{"formula": "BeZnSe₂", "sg": "#156", "xc": "DFT (PBEsol)", "remark": "without LO-TO splitting", "highest phonon wavenumber at q = 0 (without LO–TO splitting) [cm^-1]": 507}
{"formula": "BaFe₂PbO₆", "sg": "#123", "case": "biaxially strained by -2.4% in the (001) plane", "xc": "DFT (PBE)", "mean atomic volume [Å³ per atom]": 11.9}
{"formula": "Cu₃In₅", "sg": "#6", "xc": "PET-OMat-S (machine-learned potential)", "remark": "without LO-TO splitting", "highest phonon wavenumber at q = 0 (without LO–TO splitting) [cm^-1]": 180}
{"formula": "rock-salt SrTe", "sg": "Fm-3m", "case": "-0.8% biaxial strain in the (001) plane", "xc": "DFT (PBE)", "remark": "doubtful", "conduction-band effective mass [m_e]": 0.31}
{"formula": "Co₃V₄Sn₄", "sg": "#156", "xc": "DFT (PBEsol)", "remark": "doubtful", "mean atomic volume [Å³ per atom]": 15.2}
{"formula": "GdS", "sg": "Fm-3m", "xc": "DFT (PBEsol)", "unit-cell edge length a [Å]": 5.521, "density ρ [g/cm^3]": 7.472, "mean nearest-neighbor separation [Å]": 2.760, "experiment": "a = 5.56 Å (NaCl structure), density = 7.26 g/cm³ (cubic)"}
{"formula": "1T-MnTe2", "sg": "P-3m1", "xc": "DFT (LDA)", "formation energy [eV/atom]": -0.12, "experiment": "MnTe2 (Pa-3): formation enthalpy = -124.7 kJ/mol (powder, 298 K, EMF with liquid electrolyte)"}
{"formula": "MnCuF₄", "sg": "#65", "xc": "DFT (PBEsol)", "mean atomic volume [Å³ per atom]": 11.8}